Calculated properties

Na4Sn3S8 (C2/c, monoclinic) by r2SCAN+rVV10 → incompressibility 33 GPa
Hf4GaN2 (Cmcm) by r²SCAN → volume per atom 14.9 Å^3/atom
ordered CdTe0.8S0.2 (R3m, rhombohedral) by AMSET (on r2SCAN's bands) → electron mobility in the cell 390.1 cm² V⁻¹ s⁻¹, hole mobility μp in the solar cell 122.0 cm² V⁻¹ s⁻¹
(010)-oriented NdFe6Ga6 surface (Immm, orthorhombic) by r²SCAN → γ_surf 1.50 J m⁻²
(110)-oriented CrGeSbO6 surface (P-42_1m, tetragonal) by r2SCAN+U → γ_surf 1.22 J m⁻²
chalcopyrite ZnGeP2 (I-42d) by r2SCAN+rVV10 → incompressibility 87 GPa; vs experiment: bulk modulus = 79 GPa (energy-dispersive x-ray diffraction in a diamond anvil cell)
Nd2MnGa6 (Fm-3m, cubic) by r²SCAN → density 7.22 g cm⁻³, signed distance to the hull of all other phases (positive above) -10 meV atom⁻¹, density of states at the Fermi level 0.26 per eV per atom
Ba2Sr(PO4)2 (R-3m) by diffusion Monte Carlo on cohesion (with LDA's fixed nodes) → E_coh (DMC) 5.81 eV/atom
Ni2In-type dirubidium sulfide by AFQMC on cohesion (with the RPA's size correction) → AFQMC cohesive energy 2.68 eV/atom, relative correlation contribution to the cohesive energy 41 %; vs experiment: Rb2S (antifluorite, Fm-3m): cohesive energy = 189 kcal/mol, or 2.732 eV per atom
orthorhombic lanthanum orthoborate by r²SCAN → heat of formation -3.34 eV/atom
CaMoO3 (Pnma) by GGA-PBEsol → magnetic moment per atom 0.00 μB per atom
LaNiGa (P21/c), (100) surface, no spin by r²SCAN → γ_surf 0.97 J m⁻²
ordered Mg0.5Zn0.5S (Pna2_1, orthorhombic) by r²SCAN → magnetic moment per atom 0.00 μB per atom
RbCaF3 (Pm-3m) by diffusion Monte Carlo on cohesion (with LDA's fixed nodes, against r2SCAN+rVV10) → DMC correction to the cohesive energy -0.12 eV/atom
Y5S7 (C2/m, monoclinic) by r²SCAN → modulus of rigidity 40.9 GPa, tensile modulus 105 GPa
zinc aluminate spinel (Fd-3m, cubic) by G0W0@r2SCAN (with r2SCAN's spin-orbit coupling added) → minimum vertical band gap from one-shot GW with spin-orbit coupling 7.22 eV, lowest direct bandgap relative to the fundamental bandgap (one-shot GW with spin-orbit interaction) 0.02 eV